In the lab, YVO4 (I41/amd) shows a volume of 13.28 Å³/atom (diffraction). Within PET-OMAD-S (machine-learned potential), YVO$_{4}$ (yttrium vanadate) (I4$_{1}$/amd, No. 141) is found to have a V/N of 13.1 Å³ per atom.
Ba$_{2}$MnZn$_{2}$As$_{2}$O$_{2}$ (I4/mmm, No. 139) (-1% biaxial strain in the (001) plane) was studied in PBEsol+SOC, where its electronic DOS in a window of about ±0.2 eV centered on the Fermi energy equals 0.338 states/eV per atom, its maximum site-projected spin moment equals 4.085 Bohr magnetons and its highest atom-resolved orbital moment m$_{L}$ in absolute value equals 0.006 Bohr magnetons.
Hf$_{2}$SnS$_{4}$TeSe (Cm, No. 8) was studied in LDA (remark: doubtful: it includes the strain energy of another functional's geometry), where its E$_{mix}$ (ref. Hf$_{2}$SnS$_{4}$Se$_{2}$ and Hf$_{2}$SnS$_{4}$Te$_{2}$, both Cm) equals -8.604 meV atom⁻¹.
SrCaNiGa (R3m, No. 160) was studied in HSE06 (remark: doubtful: it includes the strain energy of another functional's geometry), where its formation enthalpy equals -0.27 eV atom⁻¹.
YZr$_{3}$Co$_{6}$Al$_{2}$ (R3m, No. 160) was studied in PBEsol, where its longitudinal sound velocity v$_{l}$ (polycrystalline) equals 5.774 km/s, its transverse elastic wave velocity in the polycrystal equals 2.987 km/s and its elastic Debye temperature θ$_{D}$ equals 410.6 K.
Within r2SCAN, Cu2HgSiSTe2Se (Cm) (+3.6% shear strain between [001] and [010]) is found to have a softest optical mode frequency at q = 0 (negative if unstable) of 22.08 1/cm.
Ni3CuSi2 (P6/mmm) was studied in LDA, where its electronic DOS in a window of about ±0.2 eV centered on the Fermi energy equals 0.468 states/eV per atom.
Within HSE06, Mg$_{3}$Cu$_{2}$ (P$\bar{3}$m1, No. 164) is found to have an electronic DOS in a window of about ±0.2 eV centered on the Fermi energy of 0.417 states/eV per atom.
Ca3Cd2Cu2As4 (P-3m1) (-1.5% biaxial strain in the (11-20) plane) was studied in PET-MAD-S 1.6+D3(BJ) (machine-learned potential), where its strain energy per atom equals 3.685 meV atom⁻¹ and its average in-plane stress (tensile positive) equals -1.909 GPa.
In$_{3}$GaP$_{3}$As (Cm, No. 8) (-2.4% biaxial strain in the (001) plane) was studied in evGW@r²SCAN, where its calculated band gap E$_{g}$ equals 1.26 eV.
Within PET-OMAD-S+D3(BJ) (machine-learned potential), MoCl$_{6}$ (P$\bar{3}$1m, No. 162) (at 2 GPa) is found to have a V/N of 20.7 Å³ per atom.
Measurements on unstrained HfO2 (phase not stated) find a refractive index of 2.08 (at 480 nm). Within HSE06+BSE, o-hafnium(IV) oxide (Pca2$_{1}$, No. 29) (-2% uniaxial strain along [010]) is found to have a 589 nm refractive index with excitonic contributions included of 2.252.
Within vdW-DF-cx, Ca2ZrSnN4 (P2/m) is found to have a formation enthalpy of -1.18 eV atom⁻¹.
Within r2SCAN, La$_{6}$As$_{3}$P (Cm, No. 8) (+1.5% uniaxial strain along [100]) is found to have a V/N of 33.9 Å³ per atom.
Ba$_{4}$SbTe$_{2}$I (I4/mmm, No. 139) was studied in HSE06, where its calculated E$_{g}$^dir equals 1.266 eV.
Within HSE06, CuHg$_{2}$GaS$_{4}$ (I$\bar{4}$2m, No. 121) is found to have a calculated band gap E$_{g}$ of 1.11 eV.
Ti$_{4}$N (Cmmm, No. 65) was studied in LDA, where its electronic DOS in a window of about ±0.2 eV centered on the Fermi energy equals 0.766 states/eV per atom.
Within LDA, ScPS$_{2}$Se$_{2}$ (C2, No. 5) is found to have a formation enthalpy of -0.83 eV atom⁻¹.
Within HSE06, LiLaRhSb (F$\bar{4}$3m, No. 216) is found to have a calculated E$_{g}$^dir of 1.237 eV.
When GaN (zincblende, wurtzite) is measured, the density is 6.1 g/cm³ (300 K). Within r2SCAN, NaCl-type gallium mononitride is found to have an a of 4.225 Å, a mass per unit volume of 7.376 g/cc, an average nearest-neighbor distance ⟨d$_{NN}$⟩ of 2.112 Å, a distance from nitrogen to the closest atom in its first coordination shell of 2.112 Å and a largest N–ligand distance in the first coordination shell of 2.112 Å.
Within HSE06, MgCrF$_{6}$ (R$\bar{3}$, No. 148) is found to have a magnetic moment of 0.25 Bohr magnetons per atom.
Within PBEsol, Sr$_{2}$TeH$_{2}$ (I4/mmm, No. 139) is found to have a K$_{0}$ of 39 GPa.
Within r2SCAN, Cu$_{2}$HgBrCl$_{2}$I (P1, No. 1) (+1.6% biaxial strain in the (001) plane) is found to have a strain energy per atom of 0.836 meV atom⁻¹ and an average in-plane stress (tensile positive) of 0.299 GPa.
GaAlN2 (R-3m) (+2.25% uniaxial strain along [0001]) was studied in LDA, where its calculated band gap E$_{g}$ equals 1.62 eV.
Tl$_{2}$MoO$_{2}$S$_{2}$ (C2/c, No. 15) (on the lattice of K2MoO2S2) was studied in PBEsol (remark: without LO-TO splitting), where its maximum zone-center phonon frequency (no LO-TO splitting) equals 839 1/cm.
Within PBEsol, Ca$_{3}$In$_{2}$Al (P4/mmm, No. 123) is found to have a K$_{0}$ of 39 GPa.
Within PBEsol, CaCu$_{2}$Ga$_{3}$ (P6/mmm, No. 191) is found to have a K$_{0}$ of 86 GPa.
Within GW (G0W0@HSE06), tetragonal potassium azide (-2% uniaxial strain along [100]) is found to have a calculated band gap E$_{g}$ of 7.57 eV.
Sc$_{2}$InAl$_{3}$N$_{6}$ (P$\bar{3}$m1, No. 164) was studied in PET-OMAD-S (machine-learned potential), where its V/N equals 9.9 Å³ per atom.
Within OFR2, CaTiPt$_{2}$Al (I$\bar{4}$m2, No. 119) is found to have an electronic DOS in a window of about ±0.2 eV centered on the Fermi energy of 0.856 states/eV per atom.
TaMn$_{4}$Ru (F$\bar{4}$3m, No. 216) (+1% biaxial strain in the (111) plane) was studied in r2SCAN, where its V/N equals 12.3 Å³ per atom.
Zn$_{4}$AlGa$_{3}$O$_{10}$ (Fmm2, No. 42) was studied in PBEsol, where its electron band mass equals 0.21 m0.